Calculated properties

Crystal  Symmetry  Case  Theory  Remark  Result  expt.
TaMo3C4  Cmmm  -  DFT (PBEsol)  -  N(E) within ~0.2 eV of E_F 0.548 states/eV per atom  -
Mn2NbMoO8  Pm  -  DFT (PBE)  -  heat of formation -2.0 eV/atom  -
Cu6CoO4  P42/nmc  -  DFT (r2SCAN)  -  maximum spin magnetic moment on a single atom 2.590 μB  -
Ti2V2Si3Ge  Pm  -  PBE+SOC  -  N(E) within ~0.2 eV of E_F 0.717 states/eV per atom  -
AlBSb2  -  2D form  DFT (r2SCAN)  -  calculated E_gap 0.9 eV  -
In4Cl3Br  P4/mmm  -  DFT (PBEsol)  -  length of lattice vector a 3.774 Å; c-axis lattice parameter 15.02 Å; mass density 5.012 g/cm3; mean NN distance 3.250 Å; shortest bond length from In to its first coordination sphere 3.236 Å; distance from indium to the furthest atom in its first coordination sphere 4.001 Å  -
ZrGeSi2O8  C2  -  DFT (PBE)  doubtful  hole effective mass (harmonic mean over directions) 3.191 m_0  -
Fe2Pt2PdNi3  Pmm2  -  DFT (PBEsol)  -  heat of formation -0.1 eV/atom  -
Mg2GeO2S2  Cm  +2.4% biaxial strain in the (001) plane  DFT (PBEsol)  -  hole effective mass (harmonic mean over directions) 0.697 m_0; elastic strain energy 7.137 meV per atom; average of the two in-plane principal stresses (tension taken as positive) 3.146 GPa  -
cubic perovskite RbFeF3  -  -  DFT (PBEsol)  not the ground state  net spin moment 0.0 μB/atom  RbFeF3 (phase not stated): saturation moment per atom = 0.103 μB (1.46 K, weak spontaneous moment)
langasite-type Sr3Ga3Si2TaO14  -  -  SevenNet-l3i5+D3(BJ) (machine-learned potential)  -  average volume per atom 13 A^3/atom  volume = 13.15 Å³/atom (diffraction)
Hf2Sn2TeS3Se4  -  2D form, +1% biaxial strain in its plane  PET-OMat-S (machine-learned potential)  -  elastic strain energy 1.443 meV per atom; mean normal membrane stress (tension positive) 0.518 N/m  -